DFT results

compound & space group & case & method & result & observed \\
\hline
GeSi2 & P-3m1, no. 164 & - & HSE06 & a 3.881 Å; lattice constant c 19.23 Å; density 3.410 g/cc; average nearest-neighbour interatomic distance 2.377 Å; smallest first-neighbour distance of germanium 2.385 Å; maximum first-shell bond length around germanium 2.461 Å & - \\
TaPt2Ni & I4/mmm & +2% uniaxial strain along [001] & r2SCAN & a 3.832 Å; lattice constant c 7.956 Å; density 17.90 g/cc; average nearest-neighbour interatomic distance 2.710 Å; smallest first-neighbour distance of nickel 2.710 Å; maximum first-shell bond length around nickel 2.762 Å & - \\
Cs2SiH6 & Fm-3m, no. 225 & - & HSE06 & a 8.537 Å; density 3.202 g/cc; average nearest-neighbour interatomic distance 1.930 Å; smallest first-neighbour distance of silicon 1.607 Å; maximum first-shell bond length around silicon 1.607 Å & - \\
nickel gallium selenide (NiGaSe2) & Fdd2, no. 43 & - & r2SCAN & a 7.797 Å; cell parameter along the b axis 7.804 Å; lattice constant c 10.98 Å; density 5.693 g/cc; average nearest-neighbour interatomic distance 2.350 Å & - \\
PdPt2AsTe & P21/m, no. 11 & - & r2SCAN & a 6.438 Å; cell parameter along the b axis 3.814 Å; lattice constant c 7.876 Å; density 12.01 g/cc; average nearest-neighbour interatomic distance 2.456 Å; β (conventional cell) 90.60 deg & - \\
Ag2CO3 & P21/m & - & PBEsol & a 3.131 Å; cell parameter along the b axis 9.591 Å; lattice constant c 4.940 Å; density 6.201 g/cc; average nearest-neighbour interatomic distance 1.589 Å; β (conventional cell) 95.57 deg & a = 4.852, b = 9.553, c = 3.255 Å (diffraction structure refinement, on the paper's own axes), density 6.077 g/cm³ (monoclinic, 293 K) \\
TiSn2PtS8 & Cm & at 1 GPa & r2SCAN+rVV10 & a 23.13 Å; cell parameter along the b axis 3.566 Å; lattice constant c 6.214 Å; density 4.949 g/cc; average nearest-neighbour interatomic distance 2.445 Å; smallest first-neighbour distance of platinum 2.392 Å & - \\
Zr2TiS2Se4 & P3m1, no. 156 & (0001)-plane biaxial strain: -1% & r2SCAN+D3(BJ) & a 3.635 Å; lattice constant c 18.11 Å; density 4.888 g/cc; average nearest-neighbour interatomic distance 2.594 Å; smallest first-neighbour distance of sulfur 2.556 Å; maximum first-shell bond length around sulfur 2.556 Å & - \\
KHCl2 & P21/m, no. 11 & - & r2SCAN+rVV10 & a 4.589 Å; cell parameter along the b axis 4.309 Å; lattice constant c 10.11 Å; density 1.860 g/cc; average nearest-neighbour interatomic distance 1.911 Å; β (conventional cell) 97.73 deg & - \\
C10H8I2N2Pt & C2/c, no. 15 & at 1 GPa & HSE06+D3 & a 17.11 Å; cell parameter along the b axis 9.677 Å; lattice constant c 7.330 Å; density 3.545 g/cc; average nearest-neighbour interatomic distance 1.299 Å; smallest first-neighbour distance of carbon 1.081 Å & - \\
tritin tetraoxide & P21/c, no. 14 & - & rVV10 & a 8.302 Å; cell parameter along the b axis 4.963 Å; lattice constant c 5.874 Å; density 5.788 g/cc; average nearest-neighbour interatomic distance 2.109 Å; β (conventional cell) 95.04 deg & - \\
C5H5NTe3 & P-1 & at 4.5 GPa & rVV10 & a 4.092 Å; cell parameter along the b axis 6.822 Å; lattice constant c 13.06 Å; density 4.366 g/cc; average nearest-neighbour interatomic distance 1.417 Å; smallest first-neighbour distance of nitrogen 1.385 Å & - \\
W2Mo2STe7 & P3m1 & - & r2SCAN+rVV10 & a 3.493 Å; lattice constant c 28.06 Å; density 8.315 g/cc; average nearest-neighbour interatomic distance 2.676 Å & - \\
TiSi2O6 & C2, no. 5 & - & r2SCAN & a 9.318 Å; cell parameter along the b axis 4.913 Å; lattice constant c 5.636 Å; density 2.575 g/cc; average nearest-neighbour interatomic distance 1.640 Å; β (conventional cell) 91.03 deg & - \\
RaMnSeO6 & P312, no. 149 & at 6 GPa & r2SCAN & a 4.891 Å; lattice constant c 5.853 Å; density 6.244 g/cc; average nearest-neighbour interatomic distance 1.903 Å & - \\
magnesium cadmium zinc oxide (MgCdZn2O4) & Pm, no. 6 & (010)-plane biaxial strain: +1% & PBEsol & a 5.385 Å; cell parameter along the b axis 3.278 Å; lattice constant c 5.878 Å; density 5.306 g/cc; average nearest-neighbour interatomic distance 1.994 Å; smallest first-neighbour distance of magnesium 1.934 Å & - \\